Simulation summary

1. pyrochlore Sn2Ta2O7: HSE06, corrected for spin-orbit coupling calculated minimum direct band gap 2.33 eV
2. rhombohedral Na3Sn2ClF6 (space group R-3c): HSE06+D3 calculated minimum direct band gap 4.37 eV
3. Ba2Cu3O4Cl2 (space group I4/mmm): HSE06+D3 calculated minimum direct band gap 3.27 eV
4. monoclinic barium orthotitanate: HSE06+D3 calculated minimum direct band gap 6.01 eV
5. orthorhombic SbF3 (antimony trifluoride) (space group Ama2): HSE06, corrected for spin-orbit coupling calculated minimum direct band gap 6.00 eV
6. orthorhombic lithium borohydride: HSE06 calculated minimum direct band gap 8.32 eV
7. cubic Tl3VS4 (thallium vanadium sulfide) (space group I-43m), r2SCAN+rVV10 optimized structure: HSE06 calculated minimum direct band gap 2.73 eV; vs experiment: band gap 1.76 eV (cubic, photoconductivity)
8. orthorhombic ErBiW2O9 (space group Pnma): r²SCAN+rVV10, corrected for spin-orbit coupling (remark: 4f levels left out) calculated minimum direct band gap 3.35 eV
9. tetragonal AgAlTe2 (silver aluminum telluride) (space group I-42d), r2SCAN+rVV10 optimized structure: HISS calculated minimum direct band gap 2.52 eV; vs experiment: band gap 2.35 eV
10. monoclinic ZrSe3 (zirconium triselenide) (space group P2_1/m), r2SCAN+rVV10 optimized structure: PBE0 calculated minimum direct band gap 2.02 eV
11. tetragonal Pb2MnO4 (space group P-42_1c): RPBE calculated minimum direct band gap 1.47 eV
12. spinel cadmium chromite: HSE06+D3 calculated minimum direct band gap 4.35 eV
13. Cu2ZnGeSe4 (space group I-4), on the r2SCAN structure: HSE06 with spin-orbit coupling calculated minimum direct band gap 0.98 eV; vs experiment: band gap 1.38 eV (powder, diffuse reflectance)
14. sphalerite zinc selenide: HSE06 calculated minimum direct band gap 2.30 eV; vs experiment: band gap 2.67 eV (cubic, 300 K)
15. α-tungsten hexachloride: RPBE (remark: it relaxed far from the starting structure) calculated minimum direct band gap 2.01 eV
16. triclinic Na2Be4(B2O5)(BO3)2 (space group P1): SCAN calculated minimum direct band gap 5.60 eV
17. spinel tricobalt tetrasulfide: MS2 calculated minimum direct band gap 1.17 eV
18. MgAl2O4 spinel (space group Fd-3m), on the r2SCAN structure: HSE06 calculated minimum direct band gap 7.19 eV
19. Ba3NiSb2O9 (space group P63mc): PBE+U calculated minimum direct band gap 0.91 eV
20. orthorhombic CsLu7S11 (space group Cmce): PBE calculated minimum direct band gap 2.00 eV
21. 2MC-Sb5O7I, r2SCAN+rVV10 optimized structure: G0W0@PBE calculated minimum direct band gap 4.04 eV; vs experiment: optical gap 3.3 eV (2MC, single crystal, 298 K, optical absorption edge)
22. trigonal Pd3P2S8 (palladium thiophosphate) (space group P-3m1): AM05 calculated minimum direct band gap 1.74 eV
23. cubic Ru2TiSi (space group Fm-3m): r²SCAN+rVV10 calculated minimum direct band gap 0.71 eV
24. chalcopyrite ZnGeAs2 (space group I-42d), on the r2SCAN structure: PBE0 calculated minimum direct band gap 1.61 eV; vs experiment: band gap 1.16 eV (chalcopyrite)